Q: What does r²SCAN give for In substituting for Cd in CdS [R3m] (under -0.75% of biaxial strain in the (111) plane, 1 in 16)?
A: The computed widest gap near the Fermi level is 1.395 eV and the computed gap between filled and empty levels is 0.000 eV.
When undoped CdS (P63mc) is measured, the band gap is 2.58 eV (at 1.3 K).

Q: What does r²SCAN give for Sb_Ge (site 2 of 4) in Ge4STeSe2 [Pm, #6] (on 1 of 16 sublattice sites)?
A: The computed widest gap near the Fermi level is 0.653 eV and the computed gap between filled and empty levels is 0.000 eV.

Q: What does rev-vdW-DF2 give for neutral V_Sb in trimagnesium diantimonide [P-3m1, #164] (supercell size: 45 atoms)?
A: The computed widest gap near the Fermi level is 0.290 eV and the computed gap between filled and empty levels is 0.000 eV.
In the lab, undoped Mg3Sb2 (α, P-3m1) shows a band gap of 0.82 eV (298 K).

Q: What does HSE06@PBE give for anti-PbCl2-type dirubidium sulfide?
A: The computed widest gap near the Fermi level is 3.112 eV and the computed gap between filled and empty levels is 3.112 eV.

Q: What does LDA give for Hf2GeSiO8 [I-4, #82]?
A: The computed widest gap near the Fermi level is 4.380 eV and the computed gap between filled and empty levels is 4.380 eV.

Task: estimate the LDA result for Ag_Cd (site 1 of 2) in MgCdZnO3 [Cm, #8] (doped with 25% silver).
Answer: computed widest gap near the Fermi level 0.262 eV and computed gap between filled and empty levels 0.059 eV

Q: What does GGA-PBEsol give for Cd_K in rhombohedral potassium metaniobate [R3m, #160] (on 1 of 7 sublattice sites)?
A: The computed widest gap near the Fermi level is 1.754 eV and the computed gap between filled and empty levels is 0.000 eV.

Q: What does rSCAN give for neutral V_La in La3AgGeS7 [P63, #173] (supercell size: 24 atoms)?
A: The computed widest gap near the Fermi level is 1.818 eV and the computed gap between filled and empty levels is 0.038 eV.
In the lab, undoped La3AgGeS7 (hexagonal, P63) shows a band gap of 2.5 eV.

Task: estimate the PBE0@PBE result for neutral V_O (3-fold site) in SnSiO4 [Cmmm, #65] (supercell size: 24 atoms).
Answer: computed widest gap near the Fermi level 4.183 eV and computed gap between filled and empty levels 4.183 eV

Task: estimate the HSE06@PBE result for Na4LiF5 [R-3m, #166].
Answer: computed widest gap near the Fermi level 8.663 eV and computed gap between filled and empty levels 8.663 eV

Task: estimate the HSE03 result for ScAlN2 [P3m1, #156].
Answer: computed widest gap near the Fermi level 3.854 eV and computed gap between filled and empty levels 3.854 eV

Q: What does r²SCAN give for In2AlGaP2As2 [Fmm2]?
A: The computed widest gap near the Fermi level is 1.185 eV and the computed gap between filled and empty levels is 1.185 eV.

Q: What does HSE give for neutral V_In in InAlPSb [R3m, #160] (supercell size: 28 atoms) (remark: doubtful: the step to a band edge, which was taken from another method's bands, may not hold here)?
A: The computed widest gap near the Fermi level is 0.920 eV and the computed gap between filled and empty levels is 0.000 eV.

Q: What does LDA give for N_O (site 3 of 3) in ditantalum pentoxide [Cmmm, #65] (on 1 of 20 sublattice sites)?
A: The computed widest gap near the Fermi level is 1.265 eV and the computed gap between filled and empty levels is 0.662 eV.
Experimentally, undoped Ta2O5 (phase not stated) has a band gap of 4.2 eV (300 K).

Task: estimate the GGA-PBEsol result for neutral V_Mg (site 2 of 2) in Mg2CdZn3O6 [R3, #146] (supercell size: 24 atoms).
Answer: computed widest gap near the Fermi level 1.090 eV and computed gap between filled and empty levels 0.000 eV

Q: What does WC give for neutral V_Te (site 2 of 5) in Ga7Te10 [R32, #155] (supercell size: 34 atoms)?
A: The computed widest gap near the Fermi level is 0.690 eV and the computed gap between filled and empty levels is 0.690 eV.

Q: What does GGA-PBEsol give for neutral V_Te (next to 3 Cd and 1 Mg) in MgCdTe2 [P3m1, #156] (supercell size: 36 atoms)?
A: The computed widest gap near the Fermi level is 1.220 eV and the computed gap between filled and empty levels is 1.220 eV.

Q: What does GGA-PBEsol give for neutral V_In in InGaAl2P4 [P-42m, #111] (supercell size: 32 atoms) (remark: doubtful: the moment doesn't fit the electron count, so bands are partly filled on this k-mesh)?
A: The computed widest gap near the Fermi level is 0.968 eV and the computed gap between filled and empty levels is 0.000 eV.

Q: What does GGA-PBE give for Ga substituting for Al in In3Al3SbP2As3 [P31m] (1 in 9)?
A: The computed widest gap near the Fermi level is 0.750 eV and the computed gap between filled and empty levels is 0.750 eV.

Task: estimate the HSE06@PBE result for NaLiBa2As2 [P-62m].
Answer: computed widest gap near the Fermi level 1.325 eV and computed gap between filled and empty levels 1.325 eV

Q: What does MS2 give for Pb substituting for Au in AuBr [P42/ncm] (under -1.6% of biaxial strain in the (001) plane, 1 in 16) (remark: doubtful: the moment doesn't fit the electron count, so bands are partly filled on this k-mesh)?
A: The computed widest gap near the Fermi level is 0.646 eV and the computed gap between filled and empty levels is 0.000 eV.

Task: estimate the r²SCANh result for cubic perovskite strontium titanium trioxide.
Answer: computed widest gap near the Fermi level 2.980 eV and computed gap between filled and empty levels 2.980 eV
In the lab, SrTiO3 (Pm-3m) shows a band gap of 3.2 eV (powder, photoelectrochemical photocurrent spectrum).

Q: What does GGA-PBE give for Mg2CdZnO4 [Pm, #6] (ε_biaxial = -1%, strain plane (001) in the ordered-cell basis)?
A: The computed widest gap near the Fermi level is 1.173 eV and the computed gap between filled and empty levels is 1.173 eV.

Q: What does AM05 give for N_O (site 2 of 3) in NaLaZr2O6 [Imm2, #44] (on 1 of 18 sublattice sites)?
A: The computed widest gap near the Fermi level is 2.258 eV and the computed gap between filled and empty levels is 0.403 eV.

Q: What does PBE0 give for disodium telluride [Pnma, #62]?
A: The computed widest gap near the Fermi level is 3.002 eV and the computed gap between filled and empty levels is 3.002 eV.

Task: estimate the HSE06+D3(BJ) result for Ti_Ta in LiNbO3-type lithium metatantalate (on 1 of 8 sublattice sites).
Answer: computed widest gap near the Fermi level 4.647 eV, computed gap between filled and empty levels 0.000 eV, net spin moment of the cell 1 μB and largest spin moment on one atom 0.217 μB
As measured, undoped LiTaO3 (R3c) has a band gap of 4.7 eV.

Task: estimate the HSE result for Cd_Ga (site 4 of 4) in a sheet of Ga4Se3S (on 1 of 16 sublattice sites).
Answer: computed widest gap near the Fermi level 1.803 eV, computed gap between filled and empty levels 0.839 eV, net spin moment of the cell 1 μB and largest spin moment on one atom 0.168 μB

Q: What does GGA-PBEsol give for Ge3Si3N8 [P-6, #174]?
A: The computed widest gap near the Fermi level is 3.079 eV and the computed gap between filled and empty levels is 3.079 eV.

Q: What does SCAN give for Si_B in GaBP2 [R3m, #160] (+1% biaxial strain in the (0001) plane (cubic {111}), 25% Si substitution)?
A: The computed widest gap near the Fermi level is 0.520 eV and the computed gap between filled and empty levels is 0.000 eV.

Task: estimate the WC result for Nb_W in a sheet of WSeTe (on 1 of 12 sublattice sites).
Answer: computed widest gap near the Fermi level 1.233 eV and computed gap between filled and empty levels 0.000 eV

Task: estimate the GGA-PBEsol result for barium zirconium oxide [P4/mmm, #123] (biaxially strained by +1.5% in the (001) plane).
Answer: computed widest gap near the Fermi level 2.939 eV and computed gap between filled and empty levels 2.939 eV
Experiment gives unstrained BaZrO3 (cubic perovskite, Pm-3m) a band gap of 5.3 eV.

Q: What does HSE06+D3(BJ) give for Zn_In (site 2 of 2) in In2BAlN4 [I-4, #82] (on 1 of 10 sublattice sites)?
A: The computed widest gap near the Fermi level is 1.911 eV, the computed gap between filled and empty levels is 0.273 eV and the largest spin moment on one atom is 0.122 μB.